Calculated properties

In the lab, unstrained HfGe2 (Cmcm) shows a volume of 18.03 Å³/atom (diffraction). At the MACE-MPA-0 (machine-learned potential) level, ZrSi2-type hafnium digermanide (uniaxial strain ε = +1% along [001]) shows a mean atomic volume of 17.9 Å3/atom.
According to PBEsol, MgSnP2O8 in C2/m, monoclinic ((100) biaxial strain, ε = -0.5%) has a mean atomic volume of 11.4 Å3/atom.
At the PET-OMAD-S (machine-learned potential) level, the vanadium molybdenum phosphide VMo2P3 in R32, rhombohedral shows a mean atomic volume of 13.7 Å3/atom.
In the lab, SrCrF6 (R-3m) shows a volume of 12.52 Å³/atom (diffraction). At the SOGGA11 level, the strontium chromium fluoride SrCrF6 in R-3m, rhombohedral shows a mean atomic volume of 16.3 Å3/atom.
According to optPBE-vdW, CdZnSSe in Pmm2, orthorhombic ((001) biaxial strain, ε = +1.2%) has a mean atomic volume of 25.2 Å3/atom.
At the SOGGA level, Al4Pb intermetallic in I4/m, tetragonal shows a mean atomic volume of 19.3 Å3/atom.
According to HSE06, CdZn3S2Se2 in Pm, monoclinic has a mean atomic volume of 22.9 Å3/atom.
At the PET-OMAD-S (machine-learned potential) level, Sc3Al2N5 in I4/mmm shows a mean atomic volume of 10.2 Å3/atom.
Experimentally, Si (Fd-3m) has a volume of 20.02 Å³/atom (298 K, diffraction). At the PBEsol level, bct silicon in I4/mmm, tetragonal shows a mean atomic volume of 21.2 Å3/atom.
Experimentally, unstrained Ti3Ag (P4/mmm) has a volume of 17.31 Å³/atom (diffraction). According to PBEsol, Ti3Ag intermetallic in Pm-3n, cubic ((001) biaxial strain, ε = -2%) has a mean atomic volume of 15.8 Å3/atom.
In the lab, unstrained Ni3Sn (Pm-3m) shows a volume of 13.03 Å³/atom (diffraction). At the revTPSS level, Cu3Au-type Ni3Sn ((001) biaxial strain, ε = +3%) shows a mean atomic volume of 12.7 Å3/atom.
At the LDA level, Hf3NbN4 in P-6m2 shows a mean atomic volume of 10.9 Å3/atom.
At the HSE03 level, Sr2Lu2Cu2Se3S3 in Cm, monoclinic shows a mean atomic volume of 22.7 Å3/atom.
At the rVV10 level, Hf2Pt2Se7Te in Pm, monoclinic shows a mean atomic volume of 24.5 Å3/atom.
At the r2SCAN+rVV10 level, VS2 in P63mc shows a mean atomic volume of 17.8 Å3/atom.
According to LDA, YZnGa in P63mc (at 8 GPa) has a mean atomic volume of 17.4 Å3/atom.
In the lab, unstrained FePt3 (Pm-3m) shows a volume of 14.42 Å³/atom (diffraction). At the mBEEF level, isoferroplatinum (FePt3) (uniaxial strain ε = +3% along [110]) (remark: not the ground state) shows a mean atomic volume of 14.3 Å3/atom.
According to r2SCAN+SOC, SrCaPt3Zn in R3m (+0.75% uniaxial strain along [1-100]) has a mean atomic volume of 19.1 Å3/atom.
At the PBEsol level, ordered ZnS0.5Se0.5 in P3m1, trigonal (uniaxial strain ε = +2.25% along [0001]) shows a mean atomic volume of 20.9 Å3/atom.
Experiment gives Ti3Au (Pm-3m) a volume of 17.83 Å³/atom (diffraction). According to MS-PBEl, Ti3Au intermetallic in P4/mmm, tetragonal has a mean atomic volume of 17.0 Å3/atom.
According to vdW-DF2, Ir4As4Te3Se in R3, rhombohedral has a mean atomic volume of 22.0 Å3/atom.
At the MACE-MPA-0 (machine-learned potential) level, LiRh intermetallic in P-6m2, hexagonal shows a mean atomic volume of 13.4 Å3/atom.
According to rev-vdW-DF2, A15 Nb3Bi has a mean atomic volume of 19.4 Å3/atom.
At the r2SCAN level, defect stannite zinc gallium selenide in I-42m, tetragonal shows a mean atomic volume of 24.0 Å3/atom.